Computed values

Crystal; Space group; Functional; Remark; Result; experimental value
InAlCO; P63mc; r2SCAN; without LO-TO splitting; top zone-centre optical mode 817 cm^-1; -
ordered Ga0.75Al0.25Sb; P3m1, #156; GLLB-SC; -; harmonic mean of the directional hole effective masses 0.074 m₀; -
wurtzite ZnO; P63mc; PBE+D3(BJ); -; atomic volume 12.1 Å^3/atom; volume 11.90 Å³/atom (293 K, diffraction)
Ti2VCu3; P3m1; LDA; -; atomic volume 12.7 Å^3/atom; -